- Sr4Ir4CdInSi2 in I4mm: DFT-r2SCAN cell length a 6.163 Å, unit-cell edge length c 15.44 Å, ρ 7.945 g/cm^3, mean distance to the closest neighbouring atom 2.705 Å
- Ga2InSb3 in I-4m2, at 3 GPa: DFT-r2SCAN cell length a 4.356 Å, unit-cell edge length c 18.53 Å, ρ 5.850 g/cm^3, mean distance to the closest neighbouring atom 2.648 Å, minimum first-shell distance around Ga 2.625 Å, largest Ga–ligand distance in the first coordination shell 2.631 Å
- Ta3W2 in I4/mmm: DFT-r2SCAN cell length a 3.239 Å, unit-cell edge length c 16.23 Å, ρ 17.76 g/cm^3, mean distance to the closest neighbouring atom 2.779 Å
- Cu4PbSnTe6 in Cm: DFT-r2SCAN cell length a 7.513 Å, b lattice parameter 13.14 Å, unit-cell edge length c 7.509 Å, ρ 6.368 g/cm^3, mean distance to the closest neighbouring atom 2.615 Å, conventional unit cell angle β 108.7 deg
- AsNi5Te2 in I4/mmm: r²SCAN+rVV10 cell length a 3.717 Å, unit-cell edge length c 18.65 Å, ρ 8.038 g/cm^3, mean distance to the closest neighbouring atom 2.462 Å
- beta-NOTa in P21/c: DFT-r2SCAN cell length a 4.979 Å, b lattice parameter 5.043 Å, unit-cell edge length c 5.195 Å, ρ 10.89 g/cm^3, mean distance to the closest neighbouring atom 2.026 Å, conventional unit cell angle β 99.57 deg; vs experiment: a = 4.967, b = 5.035, c = 5.183 Å (baddeleyite (monoclinic), 300 K, powder XRD, on the paper's own axes)
- vanadium in Im-3m: DFT-r2SCAN cell length a 2.981 Å, ρ 6.383 g/cm^3, mean distance to the closest neighbouring atom 2.582 Å, minimum first-shell distance around V 2.582 Å, largest V–ligand distance in the first coordination shell 2.582 Å; vs experiment: a = 3.024 Å (diffraction), density = 6100 kg/m³ (at STP)
- Au2HgGeS2Te2 in Fmm2: DFT-r2SCAN (remark: doubtful: two programs disagree under PBEsol) cell length a 8.474 Å
- InBiTe2 in R3m: DFT-r2SCAN cell length a 4.457 Å, unit-cell edge length c 24.79 Å, ρ 6.764 g/cm^3, mean distance to the closest neighbouring atom 3.163 Å
- AsCaCdH in P63mc: DFT-r2SCAN cell length a 4.349 Å, unit-cell edge length c 9.881 Å, ρ 4.688 g/cm^3, mean distance to the closest neighbouring atom 2.229 Å, minimum first-shell distance around H 1.848 Å, largest H–ligand distance in the first coordination shell 1.848 Å
- BiCsK2O4 in I-42m, at 5 GPa: DFT-r2SCAN cell length a 6.511 Å, unit-cell edge length c 7.487 Å, ρ 5.065 g/cm^3, mean distance to the closest neighbouring atom 2.259 Å, Bi-site bond length averaged over the 4 nearest neighbours 1.991 Å
- BeCs2P2Rb2 in R-3m: DFT-r2SCAN cell length a 5.891 Å, unit-cell edge length c 27.03 Å, ρ 3.113 g/cm^3, mean distance to the closest neighbouring atom 2.903 Å, average P nearest-neighbor distance 1.989 Å